Calculated properties

Within SCAN, zirconium mononitride (ZrN) (Fm$\bar{3}$m) (at the lattice parameters of TiN) is found to have a density of states within about 0.2 eV of the Fermi energy of 0.249 states/eV per atom and an average Fermi velocity of 12.55 10⁵ m/s.
Within DFT (r2SCAN), GeBi$_{2}$Sb$_{2}$Te$_{7}$ (P3m1) (remark: doubtful: it includes the strain energy of another functional's geometry) is found to have a formation energy per atom of -0.16 eV atom⁻¹.
Within DFT (PBE), In2BAlSb4 (P-4m2) is found to have a calculated density of 5.246 g/cm³, an average nearest-neighbor distance of 2.634 Å, an a-axis length of 4.333 Å, a cell parameter along the c axis of 12.72 Å and a ⟨d⟩ from the B site to its 4 NNs of 2.474 Å.
Ge$_{2}$SbGaTe$_{5}$ (P3m1) ((0001)-plane biaxial strain: -1.6%) was studied in DFT (r2SCAN), where its density of states within about 0.2 eV of the Fermi energy equals 0.297 states/eV per atom.
Within DFT (LDA), antimony triselenide (Sb$_{2}$Se$_{3}$) (Pnma) (+2% biaxial strain in (100), no Poisson relaxation) is found to have a calculated lowest direct band-gap energy E$_{dir}$ of 0.735 eV. When unstrained Sb2Se3 (orthorhombic, Pnma) is measured, the smallest direct gap is 1.17 eV (298 K).
PtZnGe2 (P-3m1) was studied in SevenNet-0 (machine-learned potential), where its formation energy per atom equals -0.25 eV atom⁻¹.
Within DFT (r2SCAN), Ag2CuSn (P3m1) is found to have an a-axis length of 3.086 Å, a cell parameter along the c axis of 26.52 Å, a calculated density of 9.068 g/cm³, an average nearest-neighbor distance of 2.740 Å, a minimum first-shell coordination distance d$_{min}$ of Sn of 2.735 Å and a longest Sn–neighbour distance in the first coordination sphere of 3.089 Å.
GaAl$_{3}$N$_{4}$ (P$\bar{4}$3m) was studied in DFT (r2SCAN), where its calculated lowest direct band-gap energy E$_{dir}$ equals 3.973 eV. In experiments on GaAl3N4 (alloy, P63mc), the band gap is 5.2 eV (film, doped, 295 K, photoluminescence).